DFT results

GGA-PBE predicts that ordered ZnSe0.6Te0.4 [Imm2] has a theoretical min. direct gap of 0.679 eV.
PBE0@PBE gives cristobalite-type AlPO4 [I-4] a theoretical bandgap energy of 8.24 eV. Experimentally, AlPO4 (phase not stated) has an optical gap of 8.1 eV.
GGA-PBEsol predicts that the (11-20) surface of α-GeTe [R3m] (16.9 Å film) has an ionisation energy of 4.80 eV.
optB88-vdW gives the neutral V(Sn) defect in kesterite CZTS (32-atom cell, from the pure elements) (remark: doubtful: it includes the strain energy of another functional's geometry) a ΔEf of 2.87 eV.
GGA-PBEsol gives CoFe [Pm-3m] an atomic volume of 10.9 Å³ per atom. When it is measured, the volume is 11.66 Å³/atom (diffraction).
GGA-PBEsol predicts that the Se(N) defect (6-fold site) in LaTaN2O [Fmmm] (1 in 12) has a substitution energy E_sub of 2.49 eV.
MACE-MPA-0 (machine-learned potential) predicts that CoIrPdNi5Si8 [Pm] has a formation energy from the elements of -0.53 eV per atom.
GGA-PBE gives a NiCuAl(100) slab [Imm2] (6.9 Å film) an electron work function of 4.33 eV.
GGA-PBE gives a PdBiSb(001) slab [P-1] (6.3 Å film) an E_surf of 0.30 J/m².
MACE-MPA-0+D3(BJ) (machine-learned potential) predicts that the neutral Se(Sb) defect (site 2 of 4) in ordered Sb2Te2.5Se0.5 [P1] (30-atom cell, from the pure elements) has a ΔEf of 0.79 eV.
GGA-PBE predicts that the neutral N(i) defect in ordered Ta0.5Nb0.5N [Imm2] (32-atom cell, from the pure elements) has a ΔEf of 4.22 eV.
GGA-PBEsol predicts that a (10-10) slab of NiAs (nickel arsenide) (about 9 Å thick) has an electronic DOS in a window of about ±0.2 eV centered on the Fermi energy of 0.684 states/eV per atom.
GGA-PBE predicts that an YSc2N3(001) slab [Immm] (14.7 Å film) (remark: doubtful: it includes the strain energy of another functional's geometry) has an E_surf of 2.87 J/m².
revPBE predicts that an ordered Zr0.5Ti0.5Si(010) slab [P2_1/m] (5.5 Å film) has an electronic DOS in a window of about ±0.2 eV centered on the Fermi energy of 0.516 states/eV per atom.
PBE+D3(BJ) gives a two-dimensional structure of Al3GaSe2S2 (remark: doubtful) an electron affinity of 3.73 eV.
r²SCAN predicts that the neutral V(In) defect (11-fold site) in RbAu4In6 [P-6m2] (33-atom cell) (remark: doubtful) has an electronic DOS in a window of about ±0.4 eV centered on the Fermi energy of 0.337 states/eV per atom.
GGA-PBEsol predicts that CuAg3I4 [P-43m] has a ρ of 5.890 g/cc, a mean nearest-neighbour (NN) spacing of 2.663 Å, a lattice parameter along the a axis of 6.318 Å, a mean Cu–neighbor distance (4 nearest neighbors) of 2.586 Å and a mean Ag–neighbor distance (4 nearest neighbors) of 2.789 Å.
GGA-PBEsol predicts that an In2GaAlP4(010) slab [Cm] (6.0 Å film) has an E_surf of 0.84 J/m².
DFT-LDA predicts that a (110) slab of MgSiN2 (magnesium silicon nitride) (about 10 Å thick (on the ordered crystal's own axes), with Ge for the outermost Mg) has a theoretical min. direct gap of 2.447 eV.
AM05 predicts that a (010) slab of NiSi (nickel monosilicide) (about 10 Å thick) has an electronic DOS in a window of about ±0.2 eV centered on the Fermi energy of 0.359 states/eV per atom.
PET-MAD-S 1.6 (machine-learned potential) gives a two-dimensional structure of SnSiS2TeSe (remark: doubtful: the cell and its end members may not have kept one structure) an enthalpy of mixing from the two-dimensional end members SnSiS2Se2 and SnSiS2Te2 of the same structure type of -3.010 meV/atom.
optB88-vdW gives a (11-20) slab of TiS (titanium monosulfide) [P-6m2] (9.8 Å film) (remark: doubtful: it includes the strain energy of another functional's geometry) an E_surf of 1.87 J/m².
GGA-PBEsol predicts that N substituting for O (3-fold site) in SnSiO4 [Cmmm] (1 in 16) has a M_tot per cell of 1 μ_B.
HSE06@PBE predicts that the (101) surface of defect stannite ZnIn2Se4 [I-42m] (15.3 Å film) has an ionisation energy of 6.42 eV.